r²SCAN predicts that a (11-22)-oriented AuPb surface in P6_3/mmc has a workfunction of 3.92 eV.

In the lab, SrCu2GeSe4 (Ama2) shows a density of 5.279 g/cm³ (orthorhombic, single crystal, from X-ray cell). HSEsol gives SrCu2GeSe4 in Ama2 a calculated smallest valence-to-conduction band separation at the same k-point of 1.92 eV, a density of 5.40 g cm⁻³ and a decomposition energy (negative if stable) of -13 meV/atom.

a model fitted to full electron-phonon transport (PBEsol, on bands fitted to HSE06's, with spin-orbit coupling) predicts that AgHg2AlS4 in I-42m has a maximum n-type power factor (direction-averaged, from a model fitted to full matrix elements) of 4.2 μW/(cm K²).

HSE06 gives BaHgS2 in Pmc2_1 a NMOS DIBL of 68 mV/V, a μ_n along the channel of 60.7 cm²/(V s), a channel electron scattering rate Γ_POP due to polar optical phonons of 125.3 per ps and an inverse subthreshold slope of the n-channel FET of 72 mV per decade.

r2SCAN+U predicts that Mg2MnF6 in P-31m has a bulk modulus B_0 of 95 GPa.

Boltzmann equation in r2SCAN+rVV10 gives germanium(IV) sulfate in C2/c an off-diagonal share of the lattice thermal conductivity at 300 K from r2SCAN Boltzmann transport of 7.74 %, a κ_L anisotropy (max/min) at 300 K from the r²SCAN phonon BTE of 9.27, a r2SCAN BTE phonon thermal conductivity κ_ph in the direction of poorest heat conduction at 300 K of 0.72 W/mK, a mean relative spectral width of the phonon modes at 300 K from Boltzmann transport theory at the r²SCAN level of 2.72 % and a direction-averaged lattice thermal conductivity κ_L at 300 K from dispersion-corrected r2SCAN of 2.82 W/mK.

DFT (HSE06) gives Cu3MgFe2O8 in C2/m (start: HSE06) an energy gap E_g of the HSE06 starting point for one-shot GW of 0.90 eV.

Boltzmann equation in r2SCAN, with Mg's mass set to 72.6 predicts that orthorhombic magnesium germanium nitride in Pna2_1 (temperature: 300, mass of: Mg, mass: 72.6) has a wave-like tunneling fraction of the lattice thermal conductivity at 300 K from the Boltzmann transport equation in r2SCAN with the mass of one element altered of 0.41 %, a relative weight of four-phonon processes in the scattering of heat-conducting phonons at 300 K after changing the mass of one atomic species (r2SCAN Boltzmann transport) of 2.4 %, a mean free path Λ_50 at which the normalized cumulative κ_lat reaches 0.5 (r²SCAN BTE, one element's mass modified, T = 300 K) of 325.6 nm, a κ_ph,a (300 K, r2SCAN BTE, modified mass for one atomic species) of 50.10 W/mK, a r2SCAN lattice thermal conductivity κ_lat in the b direction at 300 K from the Boltzmann transport equation with one element's mass altered of 51.59 W/mK and a lattice thermal conductivity along the c axis at 300 K (BTE, r2SCAN, one element's mass modified) of 53.19 W/mK.

r²SCAN gives FeAl5 in I4/mcm an a* minus b* in the CIE L*a*b* colour space of 2.7.

r2SCAN+rVV10 gives PdTeI2 in P-1 an enthalpy of formation of -0.27 eV atom⁻¹.

r2SCAN+rVV10 gives the (0001) surface of SrIn2Bi2 in P63/mmc a γ_surf of 0.63 J/m^2.

r²SCAN predicts that KNb4O5F in P4/mmm has a bulk modulus B_0 of 161 GPa.

Experiment gives Tl4PbTe3 (I4/mcm) a volume of 31.96 Å³/atom (diffraction). r2SCANh gives Tl4PbTe3 in I4/mcm an average volume per atom of 33.4 Å³ per atom.

r2SCAN+rVV10 gives Janus SnSeS in P3m1 a shear modulus G of 21 GPa and a Young's modulus of 53 GPa.

As measured, Bi2S3 (Pnma) has a band gap of 1.28 eV. HSE06 predicts that bismuth sulfide in P2_1/c has a calculated band gap of 1.22 eV.

r²SCAN predicts that the (103) surface of AcHf2N3 in Immm has a γ_surf of 1.44 J/m^2.

r2SCAN+rVV10 predicts that NaSrAs in P-62m has a density of 3.85 g cm⁻³, a decomposition energy (negative if stable) of -78 meV/atom and a cohesive energy of the solid of 3.12 eV atom⁻¹.

r²SCAN gives the (110) surface of Sc2Zr2O7 in Fd-3m (remark: perhaps lowered by a distortion) a γ_surf of 0.77 J/m^2.

r²SCAN predicts that Zr2Al3 in Fdd2 has a ratio of the second-largest to the largest principal plasma energy of 0.77, a solar absorption efficiency of a flat surface of 47 %, a daylight transmittance at a film thickness of 10 nm of 24 %, a localised surface plasmon Q factor (−ε_1/ε_2) for 633 nm light of 0.00, a power reflection coefficient at 633 nm of 52 % and a reflectance difference between polarizations at 633 nm of 3 points.

r2SCAN+rVV10 predicts that ordered Hg0.5Cd0.5Se in P-4m2 has a calculated smallest valence-to-conduction band separation at the same k-point of 0.14 eV.

r2SCAN, harmonic gives monocalcium aluminate-II a min ω_opt(Γ) (r2SCAN, < 0 if imaginary) of 75 cm^-1, a highest Γ-point phonon frequency without LO-TO splitting (r2SCAN) of 893 cm^-1, a r2SCAN frequency of the softest cell-doubling mode (imaginary shown as negative) of 56 cm^-1, a frequency of the most unstable phonon mode from r2SCAN (negative, or 0 if all modes are stable) of 0 cm^-1, a highest lattice vibrational frequency from the r2SCAN meta-GGA of 934 cm^-1 and a mean vibrational frequency from the r²SCAN functional of 440 cm^-1.

r²SCAN predicts that zircon-type scandium vanadate has an enthalpy of formation of -3.15 eV atom⁻¹.

r²SCAN gives Sc2ZnS in Cmcm a spin polarization of the current (negative for minority spin) of 0.00 %, a minimum plasma frequency over all directions of 2.71 eV, a largest plasma energy ħω_p along any direction of 3.77 eV, a resistivity scaling figure of merit ρ_0 × λ of 17.4 10⁻¹⁶ Ω m², a best-axis resistivity scaling figure of merit ρ_0 × λ of 14.4 10⁻¹⁶ Ω m² and a resistivity–mean free path product along the least favorable axis of 23.8 10⁻¹⁶ Ω m².

r2SCAN+rVV10 gives MgB2C2 in Pnnm an average volume per atom of 9.1 Å³ per atom.

Experimentally, Ba2TiO4 (P21/c) has a density of 5.3 g/cm³ (pycnometric). r²SCAN predicts that monoclinic barium orthotitanate has a density of 5.16 g cm⁻³, a decomposition energy (negative if stable) of -22 meV/atom and a cohesive energy of the solid of 6.15 eV atom⁻¹.

BSE on r2SCAN predicts that Ba3Ga4O9 in P-1 has a linear dichroism at the O 1s absorption edge of 1.80 Mb and a BSE core-exciton binding energy of the first O K-edge peak of -0.1 eV.

HSE06, on the structure from r2SCAN+rVV10 predicts that Zn3MnS4 in I-42m has a high-frequency dielectric constant of 5.12.

r²SCAN gives a (001)-oriented Ti3Mo3B4 surface in Amm2 a γ_surf of 3.37 J/m^2.

a photodiode's simulation (drift-diffusion, with HSE06's gap and carriers and r2SCAN+rVV10's spectrum) gives SnSiSe3 in C2/m (remark: for evenly absorbed light, since the calculation absorbs none) a photodetector bandwidth of 5.73 GHz and a photodiode saturation current density of 1745.3 A/cm².

r²SCAN gives ScCo2B2 in I4/mmm an enthalpy of formation of -0.56 eV atom⁻¹.

HSE06 predicts that Cu2MoO4 in Fddd (remark: relaxed again into space group I4_1/amd) has an ω_max(Γ) in HSE06 without LO-TO splitting of 980 cm^-1, an IR intensity of the strongest mode (HSE06) of 1153 km/mol per formula unit, a total IR intensity per unit volume (HSE06) of 27.23 km/mol per Å³, a HSE06 IR intensity ratio I_max/ΣI of 35 % and a HSE06 frequency of the most intense IR mode of 914 cm^-1.

r2SCAN+U gives LiNi2O4 in Imma a phonon mean free path at 50% cumulative lattice thermal conductivity at 300 K (BTE, r2SCAN+U) of 88.4 nm and a four-phonon scattering fraction for heat-carrying modes at 300 K from the Boltzmann transport equation with r2SCAN+U of 2.0 %.